Simulation summary

- trigonal HfPtSe₂Te₂ (space group P3m1), Bi at the Te position (next to 3 Pt), 1 in 8: optB88-vdW (remark: doubtful: it includes the strain energy of another functional's geometry) substitution energy 0.7 eV
- In2AlAs3 (space group I-4m2), (100) surface, 6.3 Å film: PET-OMat-S (machine-learned potential) surface energy per unit area 0.5 J/m2
- Hf2Ti2CN3 (space group R-3m), neutral Ti-on-Hf antisite, 32-atom cell, from the pure elements: MACE-MPA-0 (machine-learned potential) energy of formation 0.1 eV
- tetragonal ZnP₂(001) slab (space group P4₁2₁2), 18.4 Å film: HSE06@PBE theoretical band-gap energy 2.1 eV; vs experimental value: bulk ZnP2 (P41212): band gap = 2.21 eV (optical spectra)
- Pb2ZrTiO6 (space group Pmm2): SevenNet-0 (machine-learned potential) frequency of the highest optical mode at Γ in the computed cell 714.1 cm⁻¹
- tetragonal Cd₂ZnSSe₂(100) slab (space group I-4m2), 4.2 Å film: DFT-LDA ionisation energy 5.8 eV
- tetragonal SrRu₂As₂ (space group I4/mmm): DFT-LDA (remark: doubtful: it includes the strain energy of another functional's geometry) ΔEf -0.7 eV/atom
- orthorhombic Cs₂Pb₂Cl₃I₂Br (space group Pmmm): DFT-LDA average volume per atom 39 Å3/atom
- tetragonal CsHF₂, neutral vacancy on the H sublattice, 32-atom cell: DFT (PBEsol) net magnetic moment of the simulation cell (spin only) 1 μB, highest spin moment of any atom 0.470 μB
- orthorhombic MoFe₂B₄(001) slab (space group Immm), 18.8 Å film: optB86b-vdW DOS near EF (about ±0.2 eV) 0.525 states/eV per atom, degree of spin polarisation around EF -52.82 %, highest spin moment of any atom 1.621 μB
- orthorhombic LiCaN(010) slab (space group Pnma), 7.3 Å film: PBEsol+D3 conduction band minimum below the vacuum level 2.3 eV
- trigonal In₂SeS (space group P-3m1): rSCAN theoretical direct gap Eg,dir 0.977 eV
- rhombohedral CdZn₄S₃Te₂(11-20) slab (space group R3m), 8.3 Å film: DFT (PBE) surface energy per unit area 0.2 J/m2
- TiAuAg2 (space group P4/mmm): DFT (PBE) net magnetic moment μ 0.3 μB per atom
- rhombohedral Al₃InAsSb₃ (space group R3m): HSE03 (remark: doubtful: it includes the strain energy of another functional's geometry) ΔE_mix vs. P-43m In₄AsSb₃ and P-43m Al₄AsSb₃ 6.466 meV per atom
- MgZn5O6 (space group Cm): SevenNet-l3i5 (machine-learned potential) bulk modulus B0 128 GPa
- rhombohedral WTiC₂(10-10) slab (space group R-3m), 3.5 Å film: DFT (PBE) E_vac − EF 3.9 eV
- hexagonal ZnTe (space group P6₃mc), neutral vacancy on the Te sublattice (site 2 of 2), 32-atom cell: DFT (r2SCAN) theoretical largest Eg near the Fermi energy 1.477 eV, theoretical HOMO-LUMO gap 1.477 eV; vs experimental value: undoped ZnTe (F-43m): band gap = 2.26 eV
- orthorhombic WMoGe₂Si₂ (space group Amm2): PW91 theoretical band-gap energy 0.0 eV
- tetragonal scheelite BiVO₄, Cl at the O position, 6.25% Cl: PBE0 (remark: doubtful: differences from other cells or methods may come from unequal k-meshes, smearings or other settings) highest spin moment of any atom 0.708 μB
- cubic PtAlGa (space group F-43m): DFT-LDA (remark: doubtful: it includes the strain energy of another functional's geometry) ΔE_mix vs. Fm-3m PtGa₂ and Fm-3m PtAl₂ -11.08 meV per atom
- MoSeTe (space group Pmn21), sheet, 1 layer: PET-MAD-S 1.6+D3(BJ) (machine-learned potential) cleavage energy Ecl 0.3 J/m2
- InN, (11-20) film, about 7 Å thick, with Ga for the outermost In: DFT (PBEsol) conduction band minimum below the vacuum level 4.9 eV
- PtTeS, sheet: DFT (PBE) ionisation energy 4.9 eV